Calculated properties

[GGA-PBEsol] Cd3ZnS2Te2 (space group Pmm2): lattice constant a = 4.262 Å, lattice constant b = 4.312 Å, lattice constant c = 12.04 Å, density = 5.418 g/cm³, mean distance to the nearest neighbour = 2.579 Å
[rVV10] C24H20ClNO2S2 (space group P-1): lattice constant a = 9.154 Å, lattice constant b = 9.508 Å, lattice constant c = 13.11 Å, density = 1.437 g/cm³, mean distance to the nearest neighbour = 1.197 Å; vs experiment: a = 9.198, b = 9.549, c = 13.271 Å (single crystal, 150 K, single-crystal X-ray diffraction, on the paper's own axes)
[r²SCAN] Os4Sr2GeP3 (space group Amm2), P = 9 GPa: lattice constant a = 5.793 Å, lattice constant b = 5.793 Å, lattice constant c = 10.07 Å, density = 10.83 g/cm³, mean distance to the nearest neighbour = 2.492 Å, shortest distance from Os to its first shell of neighbours = 2.308 Å
[r²SCAN] Pb5Ge2Sn3 (space group Imm2), +2% equibiaxial strain in (010): lattice constant a = 4.715 Å, lattice constant b = 4.570 Å, lattice constant c = 34.05 Å, density = 6.959 g/cm³, mean distance to the nearest neighbour = 2.839 Å, shortest distance from Sn to its first shell of neighbours = 2.738 Å
[GGA-PBEsol] Mn3CoFe2 (space group P2/m), -1% equibiaxial strain in (010): lattice constant a = 4.189 Å, lattice constant b = 2.436 Å, lattice constant c = 5.901 Å, density = 9.252 g/cm³, mean distance to the nearest neighbour = 2.396 Å, shortest distance from Co to its first shell of neighbours = 2.408 Å
[HSE] Zn2CdSeTe2 (space group P3m1): lattice constant a = 4.331 Å, lattice constant c = 10.71 Å, density = 5.509 g/cm³, mean distance to the nearest neighbour = 2.630 Å, shortest distance from Se to its first shell of neighbours = 2.594 Å, longest distance from Se to its first shell of neighbours = 2.649 Å
[r²SCAN] WAs (space group Pnma), +3% equibiaxial strain in (001): lattice constant a = 6.292 Å, lattice constant b = 3.497 Å, lattice constant c = 6.140 Å, density = 12.72 g/cm³, mean distance to the nearest neighbour = 2.558 Å, shortest distance from W to its first shell of neighbours = 2.558 Å
[r²SCAN] TiRh4ZnCdAl (space group P4mm), +1% uniaxial strain along [001]: lattice constant a = 4.289 Å, lattice constant c = 12.49 Å, density = 9.599 g/cm³, mean distance to the nearest neighbour = 2.634 Å, shortest distance from Ti to its first shell of neighbours = 2.623 Å, longest distance from Ti to its first shell of neighbours = 3.238 Å
[HSE] Al3InP2SbAs (space group Cm): lattice constant a = 13.53 Å, lattice constant b = 4.098 Å, lattice constant c = 7.118 Å, density = 3.884 g/cm³, mean distance to the nearest neighbour = 2.434 Å, β of the conventional cell = 99.98 °
[r²SCAN] PtNiTa (space group C2/m), P = 3 GPa: lattice constant a = 4.678 Å, lattice constant b = 8.212 Å, lattice constant c = 9.108 Å, density = 16.50 g/cm³, mean distance to the nearest neighbour = 2.575 Å, shortest distance from Ta to its first shell of neighbours = 2.498 Å
[r²SCAN] Ti2Zr2CN3 (space group R3m): lattice constant a = 3.152 Å, lattice constant c = 30.77 Å, density = 6.251 g/cm³, mean distance to the nearest neighbour = 2.199 Å, shortest distance from Zr to its first shell of neighbours = 2.254 Å, longest distance from Zr to its first shell of neighbours = 2.296 Å
[r²SCAN] C (carbon) (space group C2/m), +1% axial strain in the [100] direction: lattice constant a = 7.115 Å, lattice constant b = 2.514 Å, lattice constant c = 4.281 Å, density = 3.244 g/cm³, mean distance to the nearest neighbour = 1.530 Å, shortest distance from C to its first shell of neighbours = 1.519 Å; vs experiment: unstrained C (phase not stated): density = 3.51 g/cm³